Calculated properties

MnRb2Te2 in Ibam, 4 GPa by PET-OMat-S (machine-learned potential) -> cell volume per atom 34.6 Å3/atom [experiment: MnRb2Te2 (Ibam) at ambient pressure: volume 39.08 Å³/atom (diffraction)]